DFT results

At the B3LYP level, spinel cadmium selenochromite shows a volume of 23.6 Å³ per atom. Measurements on CdCr2Se4 (Fd-3m) find a volume of 22.07 Å³/atom (diffraction).
According to BLYP, siderite (iron(II) carbonate) has a spin moment of Fe of 3.35 μB. Measurements on FeCO3 (R-3c) find an ordered moment of 5 μB (calcite type, for Fe, neutron diffraction).
At the HSE06+D3 level, MgBr2 in P-3m1 shows a formation energy of -1.67 eV per atom. When it is measured, the formation enthalpy is -524.3 kJ/mol (hexagonal, 298 K).
According to BEEF-vdW, gamma'-molybdenum monocarbide in #194 has an isotropic shear modulus of 134 GPa, an isotropic Young's modulus of 355 GPa, an isotropic Poisson's ratio of 0.319, an elastic constant C11 of 503 GPa, an elastic constant C12 of 153 GPa and an elastic constant C13 of 300 GPa. In experiments on MoC (hexagonal), the Poisson's ratio is 0.204.
At the B3LYP level, α-indium monochloride (remark: it relaxed far from the starting structure) shows a volume of 36.7 Å³ per atom. Measurements on InCl (P213) find a volume of 29.56 Å³/atom (diffraction).
According to HSE06+D3, delafossite AgInO2 in R-3m has a volume of 14.4 Å³ per atom. In the lab, it shows a volume of 14.63 Å³/atom (diffraction).
According to vdW-DF2, YTe3 in Cmcm has a formation energy of -0.85 eV per atom.
According to r2SCANh, MgCr2O4 in Fd-3m has a spin moment of Cr of 2.44 μB. Measurements on it find an ordered moment of 2.2 μB (spinel, for Cr).
At the HSEsol level, zinc(II) bromide in #142 shows a formation energy of -1.04 eV per atom. Measurements on ZnBr2 (I41/acd) find a formation enthalpy of -328.7 kJ/mol (298 K).
At the DFT-LDA level, CsCl-type CsBr in Pm-3m shows a bulk modulus of 21 GPa. Experimentally, CsBr (Pm-3m) has a bulk modulus of 15.8 GPa.
At the rVV10 level, β-sodium disulphide shows a formation energy of -0.92 eV per atom. In experiments on it, the formation enthalpy is -398 kJ/mol (powder, 298.15 K, experimental value quoted from the National Bureau of Standards tables).
At the PET-MAD, harmonic, on a structure that the potential relaxed and DFT didn't level, zincblende aluminium nitride (remark: without LO-TO splitting) shows a highest zone-center phonon frequency of 661 cm⁻¹. In experiments on AlN (F-43m), the highest zone-centre phonon is 646 cm⁻¹ (film, infrared spectroscopic ellipsometry).
According to r2SCAN+rVV10, the barium aluminum selenide BaAl4Se7 in #7 has a formation energy of -1.29 eV per atom.
According to hybrid DFT (HSE06), lacunar spinel GaV4Se8 in #216 has a calculated band gap of 0.93 eV. When GaV4Se8 (F-43m) is measured, the band gap is 0.17 eV (cubic lacunar spinel, single crystal, 300 K, infrared reflectivity).
According to hybrid DFT (HSE06), BaGd2ZnO5 in Pnma (on the r2SCAN structure) (remark: on the structure from r²SCAN) has an electronic permittivity of 4.10.
According to r2SCAN0, GaNb4S8 in F-43m has a lattice constant a of 10.034 Å. In experiments on GaNb4S8 (F-43m), a = 10.02 Å (X-ray diffraction).
At the PBE+D3 level, UAs2 in P4/nmm shows a spin moment of U of 1.36 μB. In the lab, UAs2 (P4/nmm) shows an ordered moment of 1.61 μB (for U, neutron diffraction).
According to PBE+D3, dilithium tungstate in #148 has a calculated band gap of 5.12 eV. Measurements on Li2WO4 (R-3) find an optical gap of 3.5 eV (indirect-transition Tauc fit, Kubelka-Munk Tauc plot).
At the r2SCAN+D4 level, LiBaF3 in Pm-3m shows a static dielectric constant of 12.7. As measured, LiBaF3 (Pm-3m) has a static permittivity of 11.71 (cubic).
According to r2SCAN, corrected for spin-orbit coupling, copper cobalt tin sulphide in #121 has a calculated band gap of 0.69 eV.
At the DFT (PBE) level, NbMn2 in P63/mmc shows a formation energy of -0.15 eV per atom. In the lab, NbMn2 (P63/mmc) shows a formation enthalpy of -45.2 kJ/mol (at 298 K, by drop calorimetry).
At the RPBE level, stannite copper cadmium tin selenide in #121 shows a volume of 26.4 Å³ per atom. Experiment gives Cu2CdSnSe4 (I-42m) a volume of 24.26 Å³/atom (diffraction).
According to vdW-DF2, K3B6O10Br in R3m has a calculated least direct gap of 4.83 eV.
According to revPBE+D3, barium boride in #221 has a bulk modulus of 151 GPa.
According to r2SCAN+rVV10, Li2ZnSnSe4 in Pc has a lattice constant a of 6.695 Å, a lattice constant b of 7.026 Å, a lattice constant c of 10.668 Å and a cell angle β of 128.83 degrees. In the lab, Li2ZnSnSe4 (Pc) shows a = 6.685, b = 7.03 Å (single crystal, 296 K, single-crystal X-ray diffraction, on the paper's own axes).
At the HSE06+D3 level, Ag2Nb(S2)(P2S6) in #62 shows a calculated band gap of 2.52 eV.
At the HSE06+D3 level, chromic fluoride in #167 (remark: D3 may have made this false) shows a spin moment of Cr of 2.42 μB. Measurements on it find an ordered moment of 3 μB (for Cr, 4.2 K).
At the r2SCAN+D4 level, rutile nickelous fluoride shows a volume of 10.9 Å³ per atom. Experiment gives it a volume of 11.11 Å³/atom (diffraction).
At the rev-vdW-DF2 level, alpha-dysprosium shows a volume of 30.5 Å³ per atom. When it is measured, the volume is 31.52 Å³/atom (diffraction).
According to QSGW with the vertex, CsYTe3O8 in #148 (r2SCAN-optimized structure) has a calculated least direct gap of 6.13 eV.
At the r2SCAN+rVV10 level, Ba(IO3)2·H2O in #15 shows a lattice constant a of 13.070 Å, a lattice constant b of 7.885 Å, a lattice constant c of 8.992 Å and a cell angle β of 131.30 degrees. In the lab, it shows b = 7.981 Å (single crystal, 295 K, single-crystal X-ray diffraction, on the paper's own axes).
According to B3LYP, Mg48Si34O85(OH)62 in Pm has an elastic constant C33 of 198 GPa, an elastic constant C44 of 68.0 GPa and an elastic constant C66 of 16.5 GPa.